{"formula": "B6P", "sg": "#166", "xc": "DFT-PBE", "formation enthalpy [eV per atom]": -0.30, "observed": "formation enthalpy -129.7 kJ/mol (298 K, from white phosphorus; uncertainty up to 25 kcal/mol; assumed Debye temperature used, vapour equilibrium)"}
{"formula": "body-centered cubic K", "xc": "HSEsol", "G (polycrystalline average) [GPa]": 1.35, "polycrystalline elastic modulus E [GPa]": 3.60, "polycrystalline Poisson's ratio ν": 0.334, "elastic stiffness coefficient c11 [GPa]": 4.2, "elastic stiffness coefficient c12 [GPa]": 3.4, "elastic stiffness coefficient c13 [GPa]": 3.4, "observed": "shear modulus 1.3 GPa (bcc), Young's modulus 3.4 GPa, Poisson's ratio 0.35 (bcc, 298 K, annealed), C11 3.7 GPa (300 K), C12 3.14 GPa (A2, single crystal, 298 K, adiabatic)"}
{"formula": "double perovskite Ba2MgWO6", "sg": "Fm-3m", "xc": "DFT (LDA)", "formation enthalpy [eV per atom]": -3.13}
{"formula": "alpha-AgGaO2", "sg": "#166", "xc": "PBE0", "computed direct band gap [eV]": 4.18, "observed": "AgGaO2 (β, cristobalite structure, Pna21): band gap 2.18 eV"}
{"formula": "L12 YPt3", "xc": "LAK", "formation enthalpy [eV per atom]": -1.01, "observed": "formation enthalpy -347.6 kJ/mol (direct synthesis calorimetry)"}
{"formula": "KEuGeS4", "sg": "#4", "xc": "DFT-r2SCAN", "E_coh [eV per atom]": 3.98}
{"formula": "pyrochlore La2Hf2O7", "sg": "#227", "xc": "vdW-DF-cx", "formation enthalpy [eV per atom]": -3.68}
{"formula": "barium samarium copper oxide BaSm2CuO5", "sg": "#62", "xc": "DFT (LDA)", "remark": "4f levels left out", "computed E_gap [eV]": 0.60}